Calculated properties

1. CaF2-type cobalt disilicide: rVV10 density of states within about 0.2 eV of the Fermi level 0.359 states/eV per atom, mean Fermi velocity 7.257 10⁵ m/s
2. cubic potassium molybdate(VI) (K2MoO4) (space group No. 227): DFT-PBEsol hole mass (harmonic mean over directions) 2.912 m_e
3. monoclinic O8 Ti1 V3 (space group No. 12), sheared by +0.75% between the [100] and [010] axes: DFT-PBEsol computed band gap 0.00 eV
4. ZrTaSiGe (space group Pmmm): PET-OMAD-S (machine-learned potential) volume 17.0 Å³ per atom
5. monoclinic In1 N2 O1 Ta1 (space group No. 12): DFT-PBEsol computed smallest direct gap 0.663 eV
6. Au2AgSn (space group Amm2): DFT-PBEsol formation energy -0.08 eV per atom
7. L12 TaCo3 (space group Pm-3m), -0.75% biaxial strain in the (110) plane: DFT-PBEsol density 12.90 g/cm³, mean distance to the nearest neighbour 2.524 Å, shortest distance from Ta to its first shell of neighbours 2.524 Å, longest distance from Ta to its first shell of neighbours 2.556 Å, strain normal to the (110) plane 0.493 % [experiment: unstrained TaCo3 (α, Cu3Au type, Pm-3m): density 12.25 g/cm³ (X-ray density, metastable phase, X-ray diffraction)]
8. SrPbRu2O6 (space group I-42m): DFT-PBEsol lattice constant a 5.497 Å, lattice constant c 7.934 Å, density 8.213 g/cm³, mean distance to the nearest neighbour 2.090 Å, shortest distance from O to its first shell of neighbours 1.982 Å, longest distance from O to its first shell of neighbours 1.983 Å
9. cubic tantalum metal (Ta) (space group No. 225): vdW-DF (remark: doubtful: the cell is unstable against strain in DFT) elastic constant C11 110.8 GPa, elastic constant C12 237.2 GPa, elastic constant C44 54.76 GPa
10. rhombohedral ordered Hf0.6Ti0.4N (space group No. 166): DFT-PBEsol lattice constant a 3.115 Å, lattice constant c 37.72 Å, density 11.02 g/cm³, mean distance to the nearest neighbour 2.181 Å
11. trigonal Ga2 N1 P1 (space group No. 156), 2.5 GPa: PBE+D3(BJ) density of states within about 0.2 eV of the Fermi level 0.079 states/eV per atom
12. Na2GeO3 (space group Cmc21): PET-OMat-S (machine-learned potential) volume 14.4 Å³ per atom [experiment: volume 13.83 Å³/atom (diffraction)]
13. MgPb2S2Se (space group Imm2), -3% biaxial strain in the (001) plane: DFT-PBEsol energy relative to the unstrained cell 16.10 meV/atom, mean in-plane stress, positive in tension -3.668 GPa
14. trigonal Hg3 S2 Se1 (space group No. 156), 6 GPa: DFT-PBE lattice constant a 4.159 Å, lattice constant c 10.23 Å, density 8.072 g/cm³, mean distance to the nearest neighbour 2.531 Å, shortest distance from Hg to its first shell of neighbours 2.501 Å, longest distance from Hg to its first shell of neighbours 2.620 Å
15. Hf3ZrSe8 (space group P-1): r2SCAN+rVV10 (remark: doubtful: it includes the strain energy of another functional's geometry) energy relative to the C2/m order -0.033 meV/atom
16. orthorhombic Ir1 Pt2 (space group No. 71), +3% equibiaxial strain in (001), other strain components zero: DFT-PBE mean Fermi velocity 3.263 10⁵ m/s, energy relative to the unstrained cell 47.94 meV/atom, mean in-plane stress, positive in tension 15.76 GPa
17. ordered InSe0.5S0.5, free-standing 2D crystal, ε_biax = +1.2% in plane: MS2 computed band gap 1.94 eV
18. orthorhombic Ag1 Mn1 O2 (space group No. 63): DFT-PBEsol lattice constant a 2.888 Å, lattice constant b 5.467 Å, lattice constant c 12.37 Å, density 6.627 g/cm³, mean distance to the nearest neighbour 1.968 Å, shortest distance from Ag to its first shell of neighbours 2.080 Å
19. hexagonal Ni1 Te2 Zr6 (space group No. 189): DFT-PBE computed band gap 0.00 eV
20. S1 Se1 Ti1, free-standing 2D crystal, ε_biax = -2.4% in plane: PET-OMAD-S (machine-learned potential) energy relative to the unstrained cell 9.636 meV/atom, mean in-plane stress, positive in tension -2.064 N/m
21. LuSiGeNbO8 (space group I-4m2): SevenNet-l3i5 (machine-learned potential) elastic constant C44 81.17 GPa, Poisson's ratio (Hill average) 0.316, longitudinal speed of sound in a polycrystal 7.321 km/s, transverse speed of sound in a polycrystal 3.796 km/s, elastic Debye temperature 559.5 K
22. rhombohedral Ba1 F2 Ge1 I2 (space group No. 166): DFT (LDA) (remark: doubtful: it includes the strain energy of another functional's geometry) formation energy -1.76 eV per atom
23. trigonal Bi1 Co1 Cu1 Sn1 (space group No. 156): PET-OMat-S (machine-learned potential) formation energy 0.08 eV per atom
24. rhombohedral C5 Ta8 (space group No. 166): SevenNet-0 (machine-learned potential) (remark: without LO-TO splitting) highest zone-center phonon frequency 672 cm⁻¹
25. trigonal ordered InP0.5As0.5 (space group No. 156): DFT-r2SCAN mean electron effective mass 0.06 electron masses
26. rhombohedral ordered Mg0.5Zn0.5Se (space group No. 160): DFT (LDA) lowest optical phonon at the zone centre (negative if imaginary) 51.26 cm⁻¹
27. trigonal ordered Sn0.25Ge0.375Si0.375 (space group No. 156), 2 GPa: GFN1-xTB (tight binding) volume 24.4 Å³ per atom
28. rhombohedral C2 Nb1 V1 (space group No. 166): r2SCAN+rVV10 (remark: doubtful: it includes the strain energy of another functional's geometry) formation energy -0.61 eV per atom
29. monoclinic Bi1 Sb1 Te3 (space group No. 8): DFT-HSE06 (remark: doubtful: it includes the strain energy of another functional's geometry) energy relative to the C2/m order with 56% unlike pairs 2.798 meV/atom
30. Ge2N2O (space group Cc), -0.5% uniaxial strain along [010]: WC volume 13.3 Å³ per atom [experiment: unstrained Ge2N2O (Cmc21): volume 13.68 Å³/atom (diffraction)]
31. In1 Sb1 Se1 Te2, free-standing 2D crystal: PET-OMAD-S (machine-learned potential) formation energy -0.23 eV per atom
32. cubic Ca2 Cu1 O6 Os1 (space group No. 225): DFT-PBE density 5.865 g/cm³, mean distance to the nearest neighbour 2.102 Å, lattice constant a 7.867 Å, mean distance from the Cu site to its 6 nearest neighbours 2.013 Å